| formula | space group | case | method | remark | result | experiment |
|---|---|---|---|---|---|---|
| Cs2KMoF6 | Fm-3m | - | r²SCAN+U | - | computed band gap 4.5 eV | - |
| AgAlTe2 | I-42d | - | HSE06 hybrid DFT | - | computed direct gap E_g^dir 2.09 eV; computed band-gap energy (incl. SOC) 1.89 eV; density 5.26 g cm⁻³; formation energy with respect to competing phases -68 meV per atom | band gap 2.3 eV, band gap 2.27 eV |
| SrLaAlO4 | P2_12_12_1 | - | HSE06 hybrid DFT | - | enthalpy of formation -3.2 eV per atom | - |
| orthorhombic perovskite PrGaO3 | - | - | G0W0 from r²SCAN | 4f levels left out | computed G0W0 direct quasiparticle gap 6.16 eV | - |
| Ag2AlBSe4 | I-4 | - | HSE06 hybrid DFT | - | computed band gap 2.4 eV | - |
| Er3Pd2CuIn3 | P-62m | - | r2SCAN meta-GGA | - | defect-free London length λ_L calculated with r2SCAN, including the spin-orbit correction if any 57 nm; clean-limit coherence length (r2SCAN, with any SOC correction) 875 nm; λ⟨ω²⟩ (r2SCAN, with any SOC correction) 68 meV²; r2SCAN logarithmically averaged phonon energy ħω_log, with the spin-orbit coupling correction if any 10.3 meV; thermodynamic critical magnetic field at 0 K 5 mT | - |
| K3InSb2 | Ibam | - | r2SCAN meta-GGA | - | average volume per atom 40 A^3/atom | - |
| (100) Ba2La2O5 surface | Cmce | - | r2SCAN meta-GGA | - | VBM depth below vacuum 2.4 eV | - |
| (211) Sr8Ni surface | Fm-3m | - | r2SCAN meta-GGA | perhaps lowered by a distortion | surface energy γ 0.4 J m⁻² | - |
| (001) KVO2(SeO4)·H2O surface | P2_1/c | - | r2SCAN meta-GGA | - | surface energy γ 0.3 J m⁻² | - |
| La5Th3Sb8 | R-3m | - | r²SCAN+rVV10 | - | computed band gap 0.0 eV | - |
| NaInSe2 | Fd-3m | - | r²SCAN+rVV10 | - | modulus of rigidity 31 GPa; Young's modulus of elasticity 76 GPa | - |
| B2 ScAl | Pm-3m | - | r2SCAN meta-GGA | - | minimum over directions of the phonon-limited resistivity ρ at room temperature (r2SCAN, with SOC correction if any) 14.64 uOhm cm | - |
| KClO4 | Pnma | - | r2SCAN meta-GGA | - | highest zone-centre vibrational wavenumber excluding the longitudinal-optical (LO) shift 1194 1/cm; intensity of the strongest IR band in the 770–1250 cm⁻¹ region relative to the total IR intensity at all frequencies 30 %; band strength A of the most intense infrared absorption within 770–1250 cm⁻¹ 630 km/mol per formula unit; total IR intensity per unit volume between 770 and 1250 cm⁻¹ 20.03 km/mol per Å³; strongest IR peak position (770–1250 cm⁻¹) 1077 1/cm | - |
| ordered Cd0.2Zn0.8Te | I-4 | temperature: 600, bands: hse06, carriers: electrons, doping: 19 | strained cells' levels (r²SCAN, without spin-orbit coupling) | - | CBM deformation potential E_def 6.7 eV | - |
| CaSc2Te4 | C2/m | - | r2SCAN meta-GGA | - | magnetization M 0.0 Bohr magnetons per atom | - |
| CaLaCoNbO6 | Pc | - | HSE06 hybrid DFT | - | computed direct gap E_g^dir 4.08 eV; density 5.74 g cm⁻³; formation energy with respect to competing phases 1 meV per atom | - |
| skutterudite-type NiP3 | - | - | r2SCAN meta-GGA | - | modulus of rigidity 85 GPa; Young's modulus of elasticity 209 GPa | - |
| Ag2CrCl6 | P-1 | - | r²SCAN+rVV10 | - | density 3.91 g cm⁻³; formation energy with respect to competing phases 33 meV per atom; cohesion energy 3.01 eV per atom | - |
| AgAsS | Pca21 | - | r²SCAN+D4 | - | magnetization M 0.0 Bohr magnetons per atom | - |
| ordered MgGeAs1.5P0.5 | C2 | - | r2SCAN meta-GGA | - | lattice thermal conductivity along the most conductive direction at room temperature (BTE, r2SCAN) 15.42 W/mK | - |
| CaRhIn | Pnma | - | r²SCAN with the coupling to phonons | - | linear specific heat coefficient γ_el (r2SCAN, incl. any SOC correction) 4.88 mJ/(mol K²) | - |
| Li4PbMnO6 | C2/c | - | r²SCAN+U | - | average volume per atom 10 A^3/atom | - |
| Ba2ScO4 | I4/mmm | - | r2SCAN meta-GGA | - | density 5.48 g cm⁻³; formation energy with respect to competing phases 55 meV per atom; cohesion energy 5.77 eV per atom; DOS(E_F) 0.61 per eV per atom | - |